MACE-MPA-0+D3(BJ) (machine-learned potential) gives CaPbGa2O5 [Cm] a bulk modulus of 118 GPa.
v2-sregTM predicts that tetragonal manganese distannide [P4/mmm] (remark: not the ground state) has a density of states within about 0.2 eV of the Fermi level of 0.678 states/eV per atom, a mean Fermi velocity of 5.519 10⁵ m/s, a spin polarisation near the Fermi level of -32.34 % and a largest spin moment on one atom of 3.528 μB. As measured, MnSn2 (tetragonal, I4/mcm) has an ordered moment of 2.33 μB (for Mn, 4.2 K).
GFN1-xTB (tight binding) gives tetragonal C3Si2 [I41/amd] (remark: without LO-TO splitting) a highest zone-center phonon of 968 cm⁻¹.
r2SCAN gives Pb4O2F2IBr [Cmm2] a calculated band gap of 2.58 eV.
r2SCAN+rVV10+SOC predicts that OsAsSe [P21/c] has a calculated band gap of 1.04 eV.
SevenNet-0 (machine-learned potential) gives tetragonal CaAgSi3 [I4mm] (remark: doubtful: it relaxed to a cell whose proportions differ from the given one's by over 8%) a volume of 18.9 Å³ per atom.
r2SCAN predicts that tetragonal ordered BeS0.5Se0.5 [I-42d] has a volume of 15.8 Å³ per atom.
HSEsol+SOC predicts that Fr2RbH3 [I4/mmm] (-3% biaxial strain in the (100) plane) has a calculated smallest direct gap of 2.792 eV.
PET-OMat-S (machine-learned potential) gives rhombohedral Ca2RhPt3 [R-3m] ([1-100]–[0001] shear strain: +6.75%) an energy relative to the unstrained cell of 14.74 meV/atom and a shear stress of 3.745 GPa.
r2SCAN+D3(BJ) gives tetragonal Pd5SnSe2 [I4/mmm] (-3% (001) biaxial strain) a lattice constant a of 3.860 Å, a lattice constant c of 18.61 Å, a density of 9.685 g/cm³, a mean distance to the nearest neighbour of 2.549 Å, a shortest distance from Pd to its first shell of neighbours of 2.489 Å and a longest distance from Pd to its first shell of neighbours of 2.822 Å.
PBEsol predicts that orthorhombic niobium diphosphide [Immm] (remark: doubtful) has a phonon-limited resistivity at 300 K of 61.3 μΩ cm.
r2SCAN+D3(BJ) predicts that trigonal ordered Mg0.25Cd0.25Zn0.5O [P3m1] has a hole mass (harmonic mean over directions) of 0.756 m_e.
HSE06 gives monoclinic SbTe5 [P2/m] (+3% (001) biaxial strain) (remark: without LO-TO splitting) a highest zone-center phonon of 148 cm⁻¹.
rSCAN predicts that HfV2N [P4/nmm] has a calculated band gap of 0.00 eV.
PBEsol gives calcite calcium carbonate (at 5 GPa) (remark: without LO-TO splitting) a highest zone-center phonon of 1461 cm⁻¹. Experiment gives CaCO3 (calcite, R-3c) a highest zone-centre phonon of 1440 cm⁻¹ (powder, film, micro-Raman).
HSE12s gives orthorhombic scandium digermanide [Cmcm] (-1% (001) biaxial strain) a calculated band gap of 0.00 eV. As measured, unstrained ScGe2 (Cmcm) has a band gap of 0 eV (a metal, no gap).